Simulation summary

r2SCAN run on CuPd2As (Fm-3m, cubic) finished: enthalpy of formation = -0.19 eV atom⁻¹
r²SCAN+rVV10 run on C20H18N2O8 (P-1, triclinic) finished: volume = 9.1 Å^3/atom [measured: volume = 9.75 Å³/atom (293 K, diffraction)]